{"formula": "MgTaSbO6", "sg": "Pbcn", "xc": "r2SCAN+rVV10", "average volume per atom [Å^3/atom]": 11.1}
{"formula": "monoclinic FeInIrS5", "sg": "Cc, #9", "xc": "r2SCAN+rVV10", "average volume per atom [Å^3/atom]": 16.8}
{"formula": "monoclinic TeS5", "sg": "C2, #5", "xc": "r2SCAN+rVV10", "average volume per atom [Å^3/atom]": 25.9}
{"formula": "monoclinic ordered Mg0.25Zn0.75S", "sg": "C2, #5", "xc": "r²SCAN", "average volume per atom [Å^3/atom]": 18.0}
{"formula": "monoclinic K4BN2Cl", "sg": "P21/c, #14", "xc": "r²SCAN", "average volume per atom [Å^3/atom]": 24.2}
{"formula": "triclinic InB", "sg": "P-1, #2", "xc": "r²SCAN", "average volume per atom [Å^3/atom]": 18.1}
{"formula": "orthorhombic Mn5AgGe4", "sg": "Pmm2, #25", "xc": "r²SCAN", "average volume per atom [Å^3/atom]": 15.7}
{"formula": "orthorhombic ZnAuF3", "sg": "Pmn21, #31", "xc": "r²SCAN", "average volume per atom [Å^3/atom]": 13.4}
{"formula": "cubic PtGe3", "sg": "Im-3, #204", "xc": "r²SCAN", "average volume per atom [Å^3/atom]": 20.2}
{"formula": "tetragonal CuMg4O5", "sg": "I4/mmm, #139", "xc": "r²SCAN", "average volume per atom [Å^3/atom]": 9.3}
{"formula": "tetragonal Mn4GaGe", "sg": "P4/nmm, #129", "xc": "r²SCAN", "average volume per atom [Å^3/atom]": 14.0}
{"formula": "FeInHf2O6", "sg": "Ibca", "xc": "r2SCAN+U", "average volume per atom [Å^3/atom]": 13.1}
{"formula": "monoclinic Ru2IrO6", "sg": "P21/c, #14", "xc": "r²SCAN", "average volume per atom [Å^3/atom]": 10.5}
{"formula": "orthorhombic Ta2VN5", "sg": "Cmcm, #63", "xc": "r²SCAN", "average volume per atom [Å^3/atom]": 12.2}
{"formula": "hexagonal BaTa3Zn5", "sg": "P-6m2, #187", "xc": "r²SCAN", "average volume per atom [Å^3/atom]": 20.2}
{"formula": "Ru2VO7", "sg": "P2/c", "xc": "r2SCAN+rVV10", "average volume per atom [Å^3/atom]": 10.3}
{"formula": "tetragonal Sr2TiSiO6", "sg": "P4/mmm, #123", "xc": "r²SCAN", "average volume per atom [Å^3/atom]": 10.9}
{"formula": "triclinic V2O5 (vanadia)", "sg": "P1, #1", "case": "no spin", "xc": "r2SCAN+rVV10", "average volume per atom [Å^3/atom]": 11.3, "observed": "V2O5 (Pmmn): volume 12.65 Å³/atom (diffraction)"}
{"formula": "tetragonal BaIr5B3", "sg": "P4/nbm, #125", "xc": "r²SCAN", "average volume per atom [Å^3/atom]": 15.8}
{"formula": "monoclinic HfTa2O7", "sg": "C2/c, #15", "xc": "r2SCAN+rVV10", "average volume per atom [Å^3/atom]": 11.5}
{"formula": "orthorhombic triiron boride", "xc": "r²SCAN", "average volume per atom [Å^3/atom]": 9.9}
{"formula": "orthorhombic P2O5 (phosphorus(V) oxide)", "sg": "Pmn21, #31", "xc": "r2SCAN+rVV10", "average volume per atom [Å^3/atom]": 12.1, "observed": "P2O5 (Pnma): volume 11.69 Å³/atom (diffraction)"}
{"formula": "rhombohedral NbWCo2", "sg": "R3m, #160", "xc": "r²SCAN", "average volume per atom [Å^3/atom]": 13.7}
{"formula": "monoclinic PtAlNbO6", "sg": "P2/m, #10", "xc": "r²SCAN", "average volume per atom [Å^3/atom]": 10.3}